Simulation summary

ZnCd2MgTeS3 (#8); DFT (PBEsol); volume 25 Å³ per atom
BaTeS3 (#62); HSE06 hybrid DFT; volume 29 Å³ per atom
Zr2LaBaN5 (#123); PET-MAD-S 1.6 (machine-learned potential); volume 16 Å³ per atom
Cu2ScYO2Te2 (#99); SevenNet-0 (machine-learned potential); volume 18 Å³ per atom
Ga5Ge (Cmmm); r2SCAN meta-GGA; volume 18 Å³ per atom
AlW2Ge3 (#38); PET-OMAD-S (machine-learned potential); volume 15 Å³ per atom
tetragonal TaAgO3; DFT (PBEsol); volume 12 Å³ per atom [experimental value: TaAgO3 (R3c): volume = 12.10 Å³/atom (diffraction)]
HgPbS2 (#156); HSE06 hybrid DFT; volume 27 Å³ per atom
MoNbSi (#62); r2SCAN+rVV10; volume 15 Å³ per atom
cubic Mg2Ge; DFT (PBEsol); volume 21 Å³ per atom
Co2Lu3YMg3 (#6); HSE06 hybrid DFT; volume 23 Å³ per atom
Al4Ca3SrO10 (#1); DFT (PBEsol); volume 12 Å³ per atom